Q: What does PET-OMAD-S (machine-learned potential) give for trigonal As2 Ba1 Ca1 Cu2 (P-3m1)?
A: The enthalpy of formation is -0.79 eV atom⁻¹.

Q: What does MACE-MPA-0+D3(BJ) (machine-learned potential) give for monoclinic C7H4NiO2S7 (C2/c) (P = 2 GPa)?
A: The lowest optical-branch frequency at the BZ center (negative for an imaginary mode) is 36.73 cm⁻¹.

Q: What does r2SCAN meta-GGA give for monoclinic Ca3 Cu1 Rh1 (P21/m) ((100) biaxial strain, ε = +1.6%)?
A: The cell volume per atom is 25.1 Å³/atom.

Task: estimate the v2-sregTM result for tetragonal As2 Ba3 Ni2 O12 Sr1 (P-4m2).
Answer: density of states within about 0.4 eV of the Fermi energy 0.410 states/eV per atom

Task: estimate the SevenNet-l3i5 (machine-learned potential) result for orthorhombic Au2 Mg3 Zn1 (Cmmm) (under uniaxial strain of -1% in the [010] direction).
Answer: strain-induced change in total energy 0.191 meV per atom and uniaxial stress (+ tensile, − compressive) -0.349 GPa

Q: What does r2SCAN meta-GGA give for tetragonal Co1 Fe1 Ta2 Zr2 (P4212)?
A: The computed bandgap energy is 0.00 eV.

Task: estimate the optPBE-vdW result for Na2InBS4 (I-4).
Answer: harmonic average of the effective mass of holes over crystal directions 0.619 m_0

Q: What does DFT (PBEsol) give for Co2AgNi (P4/mmm)?
A: The net spin moment is 1.00 μ_B/atom.

Task: estimate the DFT-LDA result for Na3BrI2 (Imm2).
Answer: computed bandgap energy 3.35 eV

Task: estimate the vdW-DF result for orthorhombic zirconium tritelluride (ZrTe3) (Cmcm) (P = 4.5 GPa).
Answer: cell volume per atom 29.5 Å³/atom
Experiment gives ZrTe3 (P21/m) at ambient pressure a volume of 28.95 Å³/atom (293 K, diffraction).

Q: What does r2SCAN meta-GGA give for cubic Ga1 Mn1 Mo4 Se8 (F-43m) ((111)-plane biaxial strain: -3%, cell clamped out of plane)?
A: The computed bandgap energy is 0.00 eV.

Q: What does r2SCAN meta-GGA give for orthorhombic Ge4 Na2 O9 (Pca21)?
A: The computed direct gap Eg,dir is 3.330 eV.